Calculated properties

PET-OMAD-S (machine-learned potential) run on Pb3ZnSe2Te2 (Pmm2) finished: mean atomic volume = 30 Å³/atom
GGA-PBEsol run on Ba2Ag3Se2S2 (#139) finished: mean atomic volume = 24 Å³/atom
PBEsol+DMFT run on Fe4Ni5 (I4/mmm) finished: largest paramagnetic-state d-shell local moment at long times = 2.286 Bohr magnetons, largest unscreened (instantaneous) d-shell local moment = 2.618 Bohr magnetons
GGA-PBEsol run on FeCo2Ni9 (#123), at 4 GPa finished: mean atomic volume = 10 Å³/atom
GGA-PBEsol run on ordered Ga0.25Al0.75As (#160) (remark: doubtful) finished: low-frequency dielectric constant = 13
r²SCAN run on Hf2Ir2Co2InGa (P-4m2) finished: unit cell dimension a = 4.574 Å, unit-cell edge length c = 5.925 Å, density ρ = 13.98 g/cm3, mean NN distance = 2.695 Å
HSE06 run on PtCd3 (#139) finished: calculated band-gap energy = 0.0 eV
r2SCAN+D3(BJ) run on C6H9TlF3NO (#14) finished: B0 = 13 GPa
GGA-PBEsol run on Sc2Co3Si (#194) finished: heat of formation = -0.7 eV atom⁻¹
SevenNet-l3i5 (machine-learned potential) run on Cs4KCuO2Se (#123) finished: heat of formation = -1.0 eV atom⁻¹
HSE06 run on HgBe3S3Te (#156) (remark: doubtful: it includes the strain energy of another functional's geometry) finished: heat of formation = -0.6 eV atom⁻¹
rigid-ion Morse (force field) run on anatase-type zirconium oxide finished: mean atomic volume = 14 Å³/atom [experimental value: ZrO2 (P21/c): volume 11.70 Å³/atom (diffraction)]